Within MACE-MPA-0 (machine-learned potential), cubic SrF2 (Fm-3m, cubic) is found to have an incompressibility of 64 GPa. When SrF2 (Fm-3m) is measured, the bulk modulus is 71.4 GPa (adiabatic).
ordered SnS1.75Se0.25 (R3m, rhombohedral) was studied in PET-MAD-S 1.6 (machine-learned potential), where its incompressibility equals 46 GPa.
YSc4In2N7 (Cm, monoclinic) was studied in MACE-MPA-0+D3(BJ) (machine-learned potential), where its incompressibility equals 182 GPa.
ordered Cd0.5Zn0.5Se (P-4m2, tetragonal) was studied in r²SCAN, where its incompressibility equals 58 GPa.
Co3Pd3Sb2 (P4mm, tetragonal) was studied in PET-OMat-S (machine-learned potential), where its incompressibility equals 137 GPa.
CuAu-ordered In0.5Ga0.5Sb was studied in PBE, where its incompressibility equals 40 GPa.
PdFe5 (P-6m2, hexagonal) was studied in SevenNet-l3i5 (machine-learned potential), where its incompressibility equals 164 GPa.
Within PET-OMAD-S (machine-learned potential), Sc3Y2GaN6 (R3) is found to have an incompressibility of 147 GPa.
Within PET-MAD-S 1.6 (machine-learned potential), ordered Sn0.25Ge0.125Si0.625 (P3m1, trigonal) is found to have an incompressibility of 68 GPa.
W2Mo2Ge3Si5 (Pm, monoclinic) was studied in PET-MAD-S 1.6 (machine-learned potential), where its incompressibility equals 186 GPa.
Within PBE, PtNi2TeO6 (R3, rhombohedral) is found to have an incompressibility of 145 GPa.
Within PBE, ordered Ta0.5Nb0.5N (P-6m2, hexagonal) is found to have an incompressibility of 327 GPa.
Within SevenNet-0 (machine-learned potential), Sb2FeAlO6 (C2/m, monoclinic) is found to have an incompressibility of 130 GPa.
Ni3Cu3Sn2 (Pmm2, orthorhombic) was studied in MACE-MPA-0 (machine-learned potential), where its incompressibility equals 133 GPa.
CsCl-type TiRu was studied in optB88-vdW, where its incompressibility equals 220 GPa.
Within PBE, Y2SeTe2 (P-6m2, hexagonal) is found to have an incompressibility of 44 GPa.
Within PET-OMat-S (machine-learned potential), ScBi2FeO6 (R3, rhombohedral) is found to have an incompressibility of 103 GPa.
Within PET-OMat-S (machine-learned potential), Ga5AlAs5Sb (P3m1) is found to have an incompressibility of 56 GPa.
Within rigid-ion Morse (force field), Ba2SrSn3O9 (Cmmm, orthorhombic) is found to have an incompressibility of 154 GPa.
In2SbAs (P-4m2) was studied in r²SCAN, where its incompressibility equals 50 GPa.
Within revPBE+D3, alpha-PbO2-type ZnF2 is found to have an incompressibility of 101 GPa. Measurements on ZnF2 (P42/mnm) find a bulk modulus of 105.2 GPa (adiabatic).
Within PET-MAD-S 1.6 (machine-learned potential), TiGe (Fm-3m) is found to have an incompressibility of 109 GPa.
fcc Ir (Fm-3m) was studied in r²SCAN, where its incompressibility equals 380 GPa. Measurements on it find a bulk modulus of 355 GPa.
LaTaFe4Si4 (C2/m, monoclinic) was studied in SevenNet-0 (machine-learned potential), where its incompressibility equals 178 GPa.
Within PET-OMat-S (machine-learned potential), MgZn2SSe2 (P-3m1) is found to have an incompressibility of 64 GPa.
Within PET-OMAD-S (machine-learned potential), Zn6SSe5 (Cm, monoclinic) is found to have an incompressibility of 65 GPa.
Within PET-OMat-S (machine-learned potential), fluorite-type CoSi2 is found to have an incompressibility of 178 GPa. When CoSi2 (Fm-3m) is measured, the bulk modulus is 158 GPa (298 K, 660 A film on Si(100), from fitted C11 and C12, Brillouin scattering).
Within PBE, 6H-ZnS is found to have an incompressibility of 69 GPa. In the lab, ZnS (cubic ZnS type, F-43m) shows a bulk modulus of 76 GPa (mean cation polyhedral modulus, equals crystal's by symmetry).
Within PBEsol, LaSc2S4I (P4/mmm, tetragonal) is found to have an incompressibility of 54 GPa.
Within SevenNet-l3i5 (machine-learned potential), Ag9InSnSb (P4mm, tetragonal) is found to have an incompressibility of 77 GPa.
Within rev-vdW-DF2, sphalerite ZnTe is found to have an incompressibility of 46 GPa. In experiments on it, the bulk modulus is 51 GPa.
Ti2NbTa2Si5 (R3m, rhombohedral) was studied in PET-OMAD-S (machine-learned potential), where its incompressibility equals 140 GPa.